Calculated properties

We ran GGA-PBEsol on Mn2Co4Al3In3 in I4/mmm and found that its frequency of the lowest Γ-point optical mode (negative values denote imaginary frequencies) is 93.75 cm-1.
In experiments on PbF2 (Fm-3m), the band gap is 5.84 eV (298 K, reflectance). We ran DFT-LDA on fluorite-type PbF₂ and found that its calculated energy band gap is 4.2 eV.
When orthorhombic Ba₄AsCl₅ in #71 is calculated with optB86b-vdW (remark: doubtful: it includes the strain energy of another functional's geometry), the ΔH_f is -2.4 eV atom⁻¹.
When monoclinic Na₃Au₃H₄F₂ in #8 is calculated with GGA-PBEsol, the ΔH_f is -0.7 eV atom⁻¹.
When Cu2CdGeSeSTe2 in Cm is calculated with MACE-MPA-0 (machine-learned potential) (remark: without LO-TO splitting), the highest phonon wavenumber at q = 0 (without LO–TO splitting) is 273 cm-1.
We ran r2SCAN meta-GGA on InNiO2 in C2/m (remark: doubtful: two programs disagree under PBEsol) and found that its maximum spin magnetic moment on a single atom is 1.038 μ_B.
We ran MACE-MPA-0 (machine-learned potential) on Nb2Pt3 in Immm and found that its ΔH_f is -0.7 eV atom⁻¹.
When hexagonal TiNbAl in #194 is calculated with PBEsol+SOC, the N(E) within ~0.2 eV of E_F is 0.473 states/eV per atom.
When rhombohedral HgZn₄Te₅ in #160 (-1.5% uniaxial strain parallel to [11̄00]) is calculated with r2SCAN meta-GGA, the total energy per atom referenced to zero strain is 1.241 meV atom⁻¹ and the applied uniaxial stress (σ > 0 for tension) is -0.881 GPa.
We ran revPBE0+SOC on monoclinic BeCuGaS₃ in #8 and found that its mean atomic volume is 18 Å³ per atom.
When tetragonal SrZnCl₄ in #88 is calculated with HSE06 hybrid DFT, the mean atomic volume is 26 Å³ per atom.
We ran r2SCAN meta-GGA on tetragonal BaAu₂GaGe in #119 (-1.5% (110) biaxial strain) and found that its frequency of the lowest Γ-point optical mode (negative values denote imaginary frequencies) is 55.79 cm-1.
We ran HSE06 hybrid DFT on tetragonal MgPt₄AgSb in #123 (remark: without LO-TO splitting) and found that its highest phonon wavenumber at q = 0 (without LO–TO splitting) is 258 cm-1.
When tetragonal Zr₂Cu₂Ag₂InAl in #115 (in the Zr₂Pd₂Ag₂InAl lattice) is calculated with DFT-LDA, the N(E) within ~0.2 eV of E_F is 0.376 states/eV per atom.
We ran r2SCAN+rVV10 on rhombohedral WTe₃Se₈ in #166 and found that its frequency of the lowest Γ-point optical mode (negative values denote imaginary frequencies) is 44.97 cm-1.
When orthorhombic Mg₃Hf₃Ni₅Pd in #35 is calculated with GGA-PBEsol, the calculated energy band gap is 0.0 eV.
When rhombohedral HfZrAsN in #160 is calculated with N12, the N(E) within ~0.4 eV of E_F is 0.128 states/eV per atom.
Measurements on Cu2O (cuprite, Pn-3m) at ambient pressure find a band gap of 2.17 eV. When cuprite (Cu₂O) (at p = 4 GPa) is calculated with rSCAN, the calculated energy band gap is 0.8 eV.
We ran GGA-PBEsol on hexagonal Zn₄InGaO₇ in #194 (-1.2% (112̄0) biaxial strain) and found that its frequency of the lowest Γ-point optical mode (negative values denote imaginary frequencies) is 24.16 cm-1.
We ran HSE06 hybrid DFT on orthorhombic K₂PdPt₂Te₄ in #69 and found that its calculated energy band gap is 1.1 eV.
When hexagonal SiO₂ in #182 (+1.6% uniaxial strain parallel to [0001]) is calculated with non-SCC DFTB (tight binding), the frequency of the lowest Γ-point optical mode (negative values denote imaginary frequencies) is 34.00 cm-1.
We ran vdW-DF-C09 on tetragonal In₆ZnGeN₈ in #111 (remark: doubtful: it includes the strain energy of another functional's geometry) and found that its ΔH_f is -0.2 eV atom⁻¹.
When tetragonal IrIn₆ in #123 (at p = 1 GPa) is calculated with MACE-MPA-0 (machine-learned potential) (remark: without LO-TO splitting), the highest phonon wavenumber at q = 0 (without LO–TO splitting) is 151 cm-1.
When cubic ScRhNiHg in #216 is calculated with RPA@r2SCAN, the ΔH_f is -0.4 eV atom⁻¹.
When tetragonal BaZnAgGe₂ in #119 is calculated with BEEF-vdW, the mean atomic volume is 24 Å³ per atom.
When tetragonal BeCu₂SiS₄ in #121 is calculated with r2SCAN+D3(BJ), the one-third of the trace of the high-frequency dielectric tensor is 6.620 and the mean long-wavelength refractive index is 2.573.
We ran HSE06 hybrid DFT on tetragonal HfVSn in #139 and found that its bulk modulus B is 140 GPa.
When rhombohedral Mg₇ZnO₈ in #166 is calculated with r2SCAN meta-GGA, the ΔH_f is -2.9 eV atom⁻¹.
We ran PET-OMAD-S (machine-learned potential) on tetragonal LaSi₂TaO₈ in #82 and found that its C11 is 332.1 GPa, its C12 is 178.2 GPa, its C13 is 127.0 GPa, its C33 is 222.4 GPa and its C44 is -94.93 GPa.
We ran rMS-RPBEl on cubic YCo₄Ga in #216 (ε = -3% along [001], all other strain components zero) and found that its calculated energy band gap is 0.0 eV.
When tetragonal MnFeAgAl₃ in #139 is calculated with PBEsol+DMFT, the largest lasting magnetic moment of any d shell in the paramagnetic regime is 1.932 μ_B, the highest instantaneous on-site magnetic moment of the d electrons is 2.499 μ_B and the m*/m_band is 3.626.
When tetragonal BaPtGa in #129 is calculated with MACE-MPA-0 (machine-learned potential) (remark: without LO-TO splitting), the highest phonon wavenumber at q = 0 (without LO–TO splitting) is 173 cm-1.